| formula | symmetry | case | method | remark | result | experiment |
|---|---|---|---|---|---|---|
| Si4 Ti1 V1 Zr2 | Pmm2 | - | DFT-LDA | - | mean density of states in a window of roughly ±0.2 eV centred on E_F 0.515 states/eV per atom | - |
| HfVTiN3 | P-3m1 | P-3m1 order with 0% unlike pairs | GGA-PBE | - | mean density of states in a window of roughly ±0.4 eV centred on E_F 0.508 states/eV per atom | - |
| K2TaNbO6 | P4/mmm | at 4 GPa | rev-vdW-DF2 | doubtful | directionally averaged hole effective mass (harmonic mean) 1.515 m_0 | - |
| Fe3NiTi2O8 | C2/c | - | r²SCAN | - | magnetization M 0.14 μB per atom | - |
| yttrium orthoaluminate (YAlO₃) | Imma | - | SevenNet-0 (machine-learned potential) | without LO-TO splitting | ω_max(Γ) 735 cm⁻¹ | - |
| Ti2S3Se | - | sheet, +2% uniaxial strain along a shortest lattice vector | DFT-LDA | - | ionization potential 6.51 eV | - |
| Nb2 O9 Pb3 Zr1 | Cmmm | (001) in-plane biaxial strain of +2.4% | PET-OMat-S (machine-learned potential) | - | energy difference ΔE with respect to the unstrained lattice 15.68 meV per atom; mean in-plane stress (negative in compression) 7.003 GPa | - |
| ZnPdO2 | Pmna | -1% biaxial strain in the (010) plane | HSE06@PBE | - | theoretical VBM–CBM gap 2.69 eV | - |
| defect chalcopyrite zinc gallium selenide | - | - | DFT-LDA | - | E_form -0.63 eV per atom | - |
| Be1 Cd1 S1 Se1 | P3m1 | - | r²SCAN+rVV10 | - | cell volume per atom 20.8 A^3/atom | - |
| niobium phosphide (NbP) | P6₃mc | - | GGA-PBE | - | theoretical density 5.231 g cm⁻³; average nearest-neighbour interatomic distance 2.417 Å; cell parameter a 3.442 Å; unit-cell edge length c 7.664 Å; mean bond length between the P site and its 4 nearest neighbours 2.434 Å | NbP (tetragonal, I41md): density 6.5 g/cm³ (298 K) |
| R8 germanium | - | - | GGA-PBE | - | cell parameter a 10.02 Å; unit-cell edge length c 5.970 Å; theoretical density 5.575 g cm⁻³; average nearest-neighbour interatomic distance 2.512 Å; shortest bond length from Ge to its first coordination sphere 2.507 Å; maximum first-shell Ge–neighbour separation r_max 2.562 Å | Ge (diamond, Fd-3m): density 5.32 g/cm³ (298 K) |
| Al5 As3 Ga1 P3 | P3m1 | - | DFT-LDA | - | directionally averaged hole effective mass (harmonic mean) 0.288 m_0 | - |
| Hf3 Nb1 O8 | Pmm2 | - | MACE-MPA-0 (machine-learned potential) | - | softest optical mode frequency at q = 0 (negative if unstable) 58.35 cm⁻¹ | - |
| Li2 S7 Sr1 Ta2 | I4/mmm | - | DFT-LDA | doubtful: it includes the strain energy of another functional's geometry | E_form -1.24 eV per atom | - |
| L12 FePd₃ | - | - | PET-OMat-S (machine-learned potential) | - | G_Hill 65.55 GPa; isotropic Young's modulus in the Voigt–Reuss–Hill (VRH) scheme 170.9 GPa; stiffness matrix element C11 196.6 GPa; stiffness matrix element C12 119.5 GPa; stiffness matrix element C44 93.59 GPa; ν (Hill average) 0.304 | C11 206 GPa (L12 ordered (Cu3Au type), 80 K), C44 90 GPa (L12 ordered (Cu3Au type), 80 K) |
| Cl5 Cs2 I1 Sn1 | I4mm | (100) in-plane biaxial strain of +3% | GGA-PBE | - | cell volume per atom 38.8 A^3/atom | - |
| Cd1 Er1 Ga1 Y1 | F-43m | - | GGA-PBEsol | - | theoretical density 7.735 g cm⁻³; average nearest-neighbour interatomic distance 3.126 Å; cell parameter a 7.220 Å; mean bond length between the Ga site and its 8 nearest neighbours 3.126 Å | - |
| C1 O4 Si1 | F-43m | - | SevenNet-0 (machine-learned potential) | without LO-TO splitting | ω_max(Γ) 1275 cm⁻¹ | - |
| Ba1 O6 Sr1 Zr2 | P4/mmm | under 1.5 GPa | HSE06@PBE | - | theoretical VBM–CBM gap 5.11 eV | - |
| As2 Ni1 O8 V2 | P2₁/c | - | PBE+U | - | maximum local spin moment 2.700 μB | - |
| 3R-MoSe2 | R3m | - | r²SCAN0 | - | theoretical VBM–CBM gap 1.97 eV | MoSe2 (R3m): optical gap 1.54 eV (nanostructure, 1 layer, photoluminescence) |
| Ga1 In1 S1 Se1 | R3m | +1.5% uniaxial deformation along [11-20] | r²SCAN+D3(BJ) | - | cell parameter a 3.808 Å; theoretical density 4.801 g cm⁻³; average nearest-neighbour interatomic distance 2.489 Å; shortest bond length from Ga to its first coordination sphere 2.470 Å; maximum first-shell Ga–neighbour separation r_max 2.615 Å; mean strain normal to the load axis -0.409 % | - |
| CuAl2 | I4/mmm | - | GGA-PBEsol | - | mean density of states in a window of roughly ±0.2 eV centred on E_F 0.348 states/eV per atom; average band velocity magnitude at E_F 11.57 10⁵ m/s | - |